Task: estimate the DFT-HSE06 result for HgSO4 in Pmn21, no. 31.
Answer: theoretical band gap 3.2 eV
When it is measured, the band gap is 4.13 eV (298 K, UV-Vis-NIR transmittance).

Task: estimate the DFT-HSE06 result for ZrMgN2 in R-3m, no. 166.
Answer: theoretical band gap 2.0 eV

Task: estimate the r²SCAN0 result for LaSr4Ba11O16 in I4/mmm, no. 139.
Answer: density 5.93 g/cm³ and energy above competing phases 53 meV/atom

Task: estimate the DFT-r2SCAN result for RuNi3Sc4 in P4/mmm, no. 123.
Answer: net moment 0.0 μB/atom

Q: What does DFT-r2SCAN give for Ga2Pd5 in Pnma, no. 62?
A: The bulk modulus is 169 GPa.

Task: estimate the r²SCAN+rVV10 result for CuYBaS3 in Cmcm, no. 63.
Answer: volume 23 Å³/atom

Q: What does DFT-r2SCAN give for interstitial Be in Nb5N6 in P63/mcm?
A: The binding energy of one added Be atom is -0.15 eV, the volume that one added Be atom takes up is 1.8 Å³ and the change of the cell's net moment with one Be atom added is 0.00 μB.

Q: What does r²SCAN, harmonic give for InTiPd2 in Fm-3m, no. 225?
A: The lowest optical phonon at Γ (negative if imaginary) by r2SCAN is 86 cm⁻¹, the highest phonon at Γ without the LO shift by r2SCAN is 187 cm⁻¹, the lowest phonon among the waves that double the cell (negative if imaginary) by r2SCAN is 36 cm⁻¹, the most imaginary phonon (negative, or 0 if there is none) by r2SCAN is -23 cm⁻¹ and the top of the phonon spectrum by r2SCAN is 216 cm⁻¹.